tetragonal TiRhCo$_2$ in I4/mmm, pressurized to 4.5 GPa / DFT (PBEsol) / V/N: 11.8 A^3/atom
SnSi2 in P2/m / HSE06 hybrid DFT / V/N: 24.5 A^3/atom
Cs5HBr3F in Cm / r2SCAN meta-GGA / V/N: 41.0 A^3/atom
monoclinic In$_{10}$PN in P2/m / r2SCAN meta-GGA / V/N: 23.9 A^3/atom
beta-PbO$_2$ / PET-OMat-S (machine-learned potential) / V/N: 14.8 A^3/atom [observed: volume 13.88 Å³/atom (diffraction)]
rhombohedral Hf$_3$Al$_2$B$_4$ in R32 / r2SCAN meta-GGA / V/N: 12.4 A^3/atom
Zr4SeS in C2/m / HSEsol / V/N: 20.4 A^3/atom
Rh2AlSi2 in P-3m1 / optB86b-vdW / V/N: 14.6 A^3/atom